Simulation summary

## Mo1 S2 Se1 Te1 W1 (P3m1)
GW (G0W0@PBE) results
remark: doubtful
calculated Eg: 1.00 eV

## Br4 Cd1 Pb1 (P2/m)
HSE06@PBE results
calculated Eg: 3.54 eV

## VN (P63mc), (11-20) surface, 7.4 Å film
PBEsol results
calculated Eg: 0.00 eV
expt.: bulk VN (NaCl type, Fm-3m): band gap 0 eV (a metal, no gap)

## K1 O3 Rb1 Sn2 (R-3m)
r²SCAN results
calculated Eg: 1.41 eV

## InAlPAs (Cm)
PBEsol+D3(BJ) results
calculated Eg: 1.16 eV

## In2AlPAs2 (Cm)
PBE results
calculated Eg: 0.46 eV

## 1T-SnSe₂ (P-3m1), isolated sheet, 2L
HSE06 results
calculated Eg: 1.28 eV
expt.: bulk SnSe2 (CdI2 type, P-3m1): band gap 0.97 eV (single crystal, 300 K, indirect, forbidden transitions, optical absorption edge)

## tetragonal rutile SnO₂, (001) facet, slab thickness = 6.4 Å
PBE0@PBE results
calculated Eg: 3.17 eV
expt.: SnO2 (P42/mnm): band gap 3.5 eV (n-type electrode)

## Ru, (001) slab, approximately 10 Å thick, with Mo on the outermost Ru sites
PBEsol results
calculated Eg: 0.00 eV

## Bi1 Br3 (P-31m), isolated sheet, 2L
HSE03 results
calculated Eg: 3.40 eV

## β-Ga₂O₃, (100) facet, slab thickness = 12.1 Å
PW91 results
calculated Eg: 1.88 eV
expt.: bulk Ga2O3 (β, C2/m): optical gap 4.7 eV (single crystal, (100) face, UV transmission)

## Mg2 N4 Si1 Sn1 (I-4)
vdW-DF2 results
calculated Eg: 2.36 eV

## wurtzite CdTe (P63mc), (10-10) surface, 12.1 Å film
HSE06@PBE results
calculated Eg: 1.82 eV
expt.: CdTe (P63mc): band gap 1.47 eV (film, UV-Vis absorption)

## Hf1 O2 (P4₂/nmc), (100) facet, slab thickness = 9.0 Å
HSE06@PBE results
calculated Eg: 4.76 eV
expt.: bulk Hf1 O2 (monoclinic, P21/c): band gap 5.7 eV

## Al1 Au1 Ga1 (F-43m), (110) facet, slab thickness = 4.3 Å
r2SCAN+D3(BJ) results
calculated Eg: 0.00 eV

## double perovskite LiLa₂TaO₆, (010) facet, slab thickness = 8.6 Å
HSE06@PBE results
calculated Eg: 5.01 eV

## Au1 Ge2 Ru1 (Pmn2₁)
LDA results
calculated Eg: 0.00 eV

## tetragonal BaWO₄, (001) facet, slab thickness = 9.7 Å
HSE06@PBE results
calculated Eg: 6.28 eV

## Co1 Fe4 (I4/m), (110) facet, slab thickness = 4.4 Å
PBEsol results
calculated Eg: 0.00 eV

## Al1 As4 B1 Ga2 (Pm)
PBEsol+D3(BJ) results
calculated Eg: 0.53 eV

## Cd1 Mg4 O6 Zn1 (C2/m)
PBEsol results
calculated Eg: 2.16 eV

## 1T-SnS₂
PBEsol+D3(BJ) results
calculated Eg: 1.14 eV
expt.: band gap 2.2 eV (n-type)

## AlSe, sheet
PBE0@PBE results
calculated Eg: 3.40 eV

## GaS (R3m), sheet, 4 layers
HSE06@PBE results
calculated Eg: 2.45 eV
expt.: GaS (3-layer polytype, R3m): band gap 2.53 eV (nanostructure, optical)

## Ge6 Mn6 Y1 (P6/mmm)
TPSS results
calculated Eg: 0.00 eV

## Bi1 Sb1 Te3 (R3m), isolated sheet, 2L
PBE+D3(BJ) results
calculated Eg: 0.45 eV

## Li4MgHg2Ge (R3m), (11-20) surface, 11.4 Å film
vdW-DF results
calculated Eg: 0.00 eV

## C5 Si4 Sn1 (Imm2)
GFN1-xTB (tight binding) results
calculated Eg: 1.81 eV

## K1 S2 Sb1 (C2/c), (001) facet, slab thickness = 5.9 Å
PBEsol results
calculated Eg: 1.17 eV
expt.: bulk K1 S2 Sb1 (C2/c): band gap 1.67 eV (polycrystal, 300 K, database entry flagged as not calculated)

## Al5P4As (R3m), (11-20) surface, 7.8 Å film
r²SCAN results
calculated Eg: 1.65 eV

## TaAs (I41md), (100) surface, 5.1 Å film
PBEsol results
calculated Eg: 0.00 eV

## zinc-blende GaN (F-43m), (110) facet, slab thickness = 14.6 Å
r²SCAN results
calculated Eg: 1.95 eV
expt.: bulk GaN (cubic, F-43m): band gap 3.3 eV